beta-P4S5: calculated and measured properties

### Volume
| source | value | notes |
|---|---|---|
| PET-OMAD-S+D3(BJ) (machine-learned potential) | 19.64 Å³/atom | calculated |
| PET-OMat-S+D3(BJ) (machine-learned potential) | 22.05 Å³/atom | calculated |
| rev-vdW-DF2 | 22.49 Å³/atom | calculated |
| r2SCAN+D4 | 23.21 Å³/atom | calculated |
| DFT-r2SCAN | 25 Å³/atom | calculated |
| r2SCAN+D3(BJ) | 22.75 Å³/atom | calculated |
| r2SCAN+rVV10 | 22.97 Å³/atom | calculated |
| measured | 23.20 Å³/atom | diffraction |

### Density
| source | value | notes |
|---|---|---|
| r2SCAN+rVV10 | 2.28 g/cm³ | calculated |
| r2SCAN+D3(BJ) | 2.305 g/cm³ | calculated |
| r2SCAN+D4 | 2.26 g/cm³ | calculated |
| DFT-r2SCAN | 2.1 g/cm³ | calculated |
| measured | 2.26 g/cm³ | β, single crystal, X-ray density, X-ray diffraction |